[GGA-PBE] magnesium zinc cadmium oxide Mg4ZnCdO6 [Pm, monoclinic], +1% biaxial strain in (001), no Poisson relaxation: computed band gap = 2.42 eV
[LDA] Sn2HfSiO8 [Cmm2, orthorhombic]: electron effective mass = 0.32 mₑ
[PBE+D3(BJ)] LaSbN2Cl2 [Pmm2, orthorhombic]: calculated density = 4.531 g/cm3, mean nearest-neighbour distance = 2.370 Å, a-axis length = 3.705 Å, unit cell dimension b = 4.132 Å, lattice parameter c = 8.607 Å, mean distance between the chlorine site and the 2 closest atoms = 2.731 Å
[r²SCAN] lanthanum titanium aluminum oxide La3TiAl2O9 [Cmmm, orthorhombic], (001) biaxial strain, ε = +1.6%: electronic DOS in a window of about ±0.4 eV centered on the Fermi energy = 0.192 states/eV per atom, electron spin polarization in an energy window around E_F = 70.38 %, maximum local spin moment = 0.717 Bohr magnetons, ΔE vs. the undeformed cell = 5.782 meV atom⁻¹, average in-plane stress (tensile positive) = 5.309 GPa
[MACE-MPA-0 (machine-learned potential)] Fe3CoPdNi intermetallic [P4mm, tetragonal] (remark: without LO-TO splitting): ω_max(Γ) = 217 1/cm
[PBE0@PBE] barium zirconium tin oxide Ba4Zr3SnO12 [P4/mmm, tetragonal], +2% biaxial strain in (001), no Poisson relaxation: computed band gap = 4.85 eV
[LDA] ZrHfAs2I2, sheet: mean nearest-neighbour distance = 2.763 Å, thickness excluding van der Waals radii = 7.606 Å, a-axis length = 4.151 Å, mean distance between the arsenic site and the 4 closest atoms = 2.645 Å
[PET-OMat-S (machine-learned potential)] PtAg2Ir3 intermetallic [P4mm, tetragonal]: bulk elastic modulus = 192 GPa
[WC] MgZn3S4 [Pmm2]: computed band gap = 2.10 eV [measured: Zn0.75Mg0.25S (alloy, P63mc): band gap = 3.95 eV (film, 300 K, optical transmission)]
[r²SCAN] hafnium tin oxide HfSn3O8 [Cmmm, orthorhombic], at 1.5 GPa: harmonic mean of the directional hole effective masses = 0.984 mₑ
[LDA] Mo4S5SeTe2 [P3m1, trigonal] (remark: doubtful: it includes the strain energy of another functional's geometry): E_f = -0.79 eV/atom
[MACE-MPA-0+D3(BJ) (machine-learned potential)] yttrium scandium nitride Y3Sc4N7 [R-3m, rhombohedral], R-3m configuration, 43% heteroatomic pairs: E_f = -1.97 eV/atom
[LDA] MgCd3Zn3Se7 [R3m]: computed band gap = 0.88 eV
[GGA-PBE] scandium tantalum carbide ScTaC2 [P6_3/mmc, hexagonal], (11-20) biaxial strain, ε = -1%: out-of-plane strain normal to (11-20) = 0.629 %
[LDA] calcium niobium tin oxide Ca2NbSnO6 [P4/mmm, tetragonal]: E_f = -2.86 eV/atom
[GGA-PBE] AlGa3Sb3As [Amm2, orthorhombic], (001) biaxial strain, ε = -1.2%: ΔE vs. the undeformed cell = 2.287 meV atom⁻¹, average in-plane stress (tensile positive) = -1.035 GPa
[PET-OMAD-S+D3(BJ) (machine-learned potential)] bismuth aluminum oxide Bi3AlO6 [R3, rhombohedral], (0001) biaxial strain, ε = +3%: ΔE vs. the undeformed cell = 15.04 meV atom⁻¹, average in-plane stress (tensile positive) = 6.457 GPa
[GGA-PBEsol] CuAlTe2 [P3m1], -3% biaxial strain in the (0001) plane, other dimensions held: ΔE vs. the undeformed cell = 21.42 meV atom⁻¹, average in-plane stress (tensile positive) = -4.435 GPa
[GGA-PBE] cristobalite-type AlPO4 [I-4]: static dielectric constant = 3.8 [measured: AlPO4 (phase not stated): static permittivity = 3 (microwave dielectric ceramic)]
[HSE03] cadmium lead oxide CdPbO2, sheet, +2% in-plane biaxial strain: computed direct gap E_g,dir = 3.824 eV
[GFN1-xTB (tight binding)] AlP [R-3m], on the lattice of GaP: c44 = 25.42 GPa, Poisson's ratio (Voigt–Reuss–Hill average) = 0.276, longitudinal sound velocity v_l (polycrystalline) = 6.173 km/s, shear sound speed (polycrystalline) = 3.433 km/s, θ_D from the mean sound velocity = 397.2 K [measured: unstrained AlP (F-43m): Debye temperature = 687 K (300 K)]
[GGA-PBE] Cu2Mn2AsSb [P4mm] (remark: not the ground state): calculated density = 7.871 g/cm3, mean nearest-neighbour distance = 2.565 Å, a-axis length = 3.853 Å, lattice parameter c = 6.163 Å, mean distance between the manganese site and the 12 closest atoms = 2.654 Å
[PW91] Ag2Ni3Sn2 intermetallic [C2/m, monoclinic], (001) biaxial strain, ε = -2.4%: electronic DOS in a window of about ±0.2 eV centered on the Fermi energy = 0.597 states/eV per atom
[r²SCAN] cadmium manganese telluride CdMnTe2 [Pm, monoclinic]: volume per atom = 33.4 Å^3/atom